PET-OMAD-S (machine-learned potential) predicts that the (11-20) surface of Ti4Al2CN in P-3m1 (6.1 Å film) has a surface energy of 2.5 J/m².
GGA-PBEsol gives TiO2 in P3221 a lattice constant a of 5.712 Å, a lattice constant c of 6.273 Å, a density of 2.245 g/cm³, a mean distance to the nearest neighbour of 1.808 Å and a shortest distance between two atoms of 1.808 Å. As measured, TiO2 (tetragonal) has a density of 4.23 g/cm³ (298 K).
r²SCAN+rVV10 predicts that a two-dimensional crystal of lead(II) bromide (PbBr2) in Cmce (2 layers) has a calculated smallest direct gap of 3.205 eV. When bulk PbBr2 (Pnma) is measured, the band gap is 4.1 eV (8 K, two-photon excitation spectroscopy).
GGA-PBEsol predicts that wurtzite CdSe in P63mc has a lattice constant a of 4.302 Å, a lattice constant c of 7.021 Å, a density of 5.648 g/cm³, a mean distance to the nearest neighbour of 2.633 Å and a shortest distance between two atoms of 2.633 Å. As measured, it has a = 4.3, c = 7.002 Å (wurtzite) and a density of 5.74 g/cm³ (300 K).
DFT-LDA gives a sheet of SbInSeTe2 in R3m (2 layers) (remark: doubtful: the gap is so narrow that the bands may be crossed or inverted) a calculated smallest direct gap of 0.320 eV.
PET-OMAD-S (machine-learned potential) gives Sn3CSi12 in I-4m2 a highest zone-centre vibration of the computed cell of 500.3 cm⁻¹ and an energy of mixing from SnSi3 and CSi3 in the P-4m2 structure of 97.94 meV/atom.
PBEsol+D3(BJ) predicts that a sheet of Hf2S3Se in Cm (2 layers) has an ionization energy of 5.8 eV.
optB88-vdW gives a neutral Ge vacancy (next to 1 Ge and 3 Si) in SiGe in P-3m1 (under -1.2% of biaxial strain in the (0001) plane, 32-atom cell, Si-rich) (remark: doubtful: it includes the strain energy of another functional's geometry) a formation energy of 2.4 eV.
RPBE gives the point defect V_Ga (q = 0) (next to 4 P) in ordered GaAs0.5P0.5 in P-4m2 (32-atom cell, from the pure elements) (remark: doubtful: it includes the strain energy of another functional's geometry) a formation energy of 3.8 eV.
vdW-DF-cx gives a (11-20)-oriented surface of NiPt in P-6m2 (5.4 Å film) a density of states within about 0.2 eV of the Fermi level of 1.898 states/eV per atom, a spin polarisation near the Fermi level of -61.84 % and a largest spin moment on one atom of 0.839 μB.
GGA-PBE predicts that Li2AgSn in F-43m has a density of states within about 0.4 eV of the Fermi level of 0.264 states/eV per atom.
PET-OMAD-S (machine-learned potential) predicts that a (0001)-oriented surface of ScZn3 in P63/mmc (4.3 Å film) has a surface energy of 1.3 J/m².